When Cd3 S3 Se1 Zn1 (No. 156) is calculated with HSE06@PBE, the calculated widest gap near the Fermi level is 1.972 eV and the calculated gap between filled and empty levels is 1.972 eV.

When neutral V_N (site 1 of 3) in Al1 Ga5 N5 P1 (No. 146) (24-atom cell) is calculated with HSE06 (remark: doubtful: the moment doesn't fit the electron count, so bands are partly filled on this k-mesh), the calculated widest gap near the Fermi level is 2.405 eV, the calculated gap between filled and empty levels is 0.000 eV, the net spin moment of the cell is 0.500 μB and the largest spin moment on one atom is 0.071 μB.

Experimentally, SrHfO3 (Pnma) has a band gap of 6.1 eV (film, spectroscopic ellipsometry). We ran HSE06@PBE on SrHfO3 (Pnma) and found that its calculated widest gap near the Fermi level is 6.076 eV and its calculated gap between filled and empty levels is 6.076 eV.

We ran SCAN on neutral Ga_In (site 1 of 4) in Ga1 In2 P3 (No. 156) (36-atom cell) and found that its calculated widest gap near the Fermi level is 0.916 eV and its calculated gap between filled and empty levels is 0.916 eV.

When S_P (site 1 of 3) in ordered AlP₀.₅As₀.₅ (No. 6) (16.7% S) is calculated with r2SCAN, the calculated widest gap near the Fermi level is 1.510 eV and the calculated gap between filled and empty levels is 0.000 eV.

In experiments on undoped AlAs (F-43m), the band gap is 2.17 eV (300 K). When Sb_As in zinc-blende AlAs (1 in 27) is calculated with PBE0@PBE, the calculated widest gap near the Fermi level is 3.020 eV and the calculated gap between filled and empty levels is 3.020 eV.

When N substituting for O (next to 1 Al and 2 Nb) in AlNbO4 (Pbcn) (1 in 32) is calculated with HSE06, the calculated widest gap near the Fermi level is 2.662 eV, the calculated gap between filled and empty levels is 2.662 eV, the net spin moment of the cell is 1 μB and the largest spin moment on one atom is 0.569 μB.

When neutral Oᵢ in Fe2 O9 Se3 (No. 176) (28-atom cell) is calculated with HSE06 (remark: not the ground state), the calculated widest gap near the Fermi level is 2.824 eV, the calculated gap between filled and empty levels is 2.824 eV, the net spin moment of the cell is 20 μB and the largest spin moment on one atom is 4.222 μB.

Experiment gives SnO2 (P42/mnm) a band gap of 3.6 eV (300 K, optical). We ran r2SCAN+D3(BJ)-ATM on rutile SnO2 (P42/mnm) and found that its calculated widest gap near the Fermi level is 1.824 eV and its calculated gap between filled and empty levels is 1.824 eV.

Measurements on undoped O3 Sn1 Zn1 (R-3) find a band gap of 3.7 eV (powder, optical absorption). We ran PBE on Ga_Zn in O3 Sn1 Zn1 (No. 12) (1 in 6) and found that its calculated widest gap near the Fermi level is 1.438 eV and its calculated gap between filled and empty levels is 0.000 eV.

We ran PBEsol on Cd2 Se3 Te3 Zn4 (No. 156) and found that its calculated widest gap near the Fermi level is 0.465 eV and its calculated gap between filled and empty levels is 0.465 eV.

When Cd1 Mg2 S4 Zn1 (No. 6) is calculated with PBEsol, the calculated widest gap near the Fermi level is 1.999 eV and the calculated gap between filled and empty levels is 1.999 eV.